Comparing methods with experiment: Debye temperature

C15 YAl2
- calculated, LDA: 496.4 K
- calculated, GGA-PBE: 472.1 K
- calculated, GGA-PBEsol: 484.9 K
- experiment: 289 K (MgCu2 type, from Bloch-Grüneisen fit to resistivity, Bloch-Grüneisen resistivity fit)

UB12 (Fm-3m)
- calculated, r²SCAN: 1029 K
- experiment: 740 K (diffraction, x-ray)

orthorhombic CoTe2
- calculated, r²SCAN: 282 K
- experiment: 273 K (from heat capacity below 7 K, on a single crystal)
- experiment: 273.1 K (orthorhombic marcasite, single crystal, calorimetric, heat capacity)

chalcopyrite CuInS2 (I-42d)
- calculated, HSE: 289 K
- calculated, r²SCAN: 289 K
- calculated, GGA-PBE: 279 K
- experiment: 264 K (bulk)

stibnite Sb2S3
- calculated, GGA-PBEsol: 214 K
- calculated, LDA: 233 K
- calculated, PBE0: 181 K
- experiment: 310 K (orthorhombic)

ScCo2 (Fd-3m)
- calculated, PET-OMat-S (machine-learned potential): 379.2 K
- calculated, GGA-PBEsol: 418.1 K
- calculated, MACE-MPA-0 (machine-learned potential): 390.6 K
- experiment: 457 K (MgCu2 type, calorimetric, extrapolated to 0 K)

Ba3ZnRu2O9 (P63/mmc)
- calculated, r²SCAN: 392 K
- experiment: 390 K (polycrystal, calorimetric, heat capacity)

ZrIrGe (Pnma)
- calculated, GGA-PBEsol: 374.2 K
- calculated, HSE: 388.2 K
- calculated, r²SCAN: 373 K
- experiment: 374 K (polycrystal, calorimetric, T^3 term of low-temperature specific heat)

Zr3Ir (I-42m)
- calculated, r²SCAN: 211 K
- experiment: 232 K (polycrystal, calorimetric, T^3 term of the low-temperature heat capacity)
- experiment: 190 K (polycrystal, calorimetric, T^3 term of the low-temperature heat capacity)

beta-Ga2O3 (C2/m)
- calculated, r²SCAN: 546.8 K
- calculated, r2SCAN, from the elastic constants: 549 K
- calculated, GGA-PBEsol: 533.2 K
- experiment: 562 K (single crystal, from elastic constants measured by resonant ultrasound spectroscopy)
- experiment: 738 K

CrGeTe3 (R-3)
- calculated, r2SCAN+rVV10: 193 K
- experiment: 198 K (layered rhombohedral, single crystal, calorimetric, specific heat)

NiH (Fm-3m)
- calculated, r²SCAN: 551 K
- calculated, PET-OMat-S (machine-learned potential): 499.2 K
- calculated, GGA-PBE: 531.9 K
- experiment: 366 K

BaFe2As2 (I4/mmm)
- calculated, r²SCAN: 288 K
- experiment: 297 K (in the antiferromagnetic phase, from the low-temperature heat capacity, on a single crystal)

NiPS3 (C2/m)
- calculated, r2SCAN+rVV10: 347 K
- experiment: 210 K (layered van der Waals honeycomb, single crystal, calorimetric, specific heat)

half-Heusler YPtSb
- calculated, LDA: 277.7 K
- calculated, GGA-PBE: 258.3 K
- calculated, r²SCAN: 273 K
- experiment: 283 K (polycrystal, 92.4% dense, from elastic constants, from ultrasonic pulse-echo speeds of sound)

Li2WO4 (R-3)
- calculated, r²SCAN: 283 K
- experiment: 172 K (effective value at W site, anhydrous, Mössbauer recoil-free fraction)
- experiment: 205 K (uncertainty 40 K, X-ray diffraction)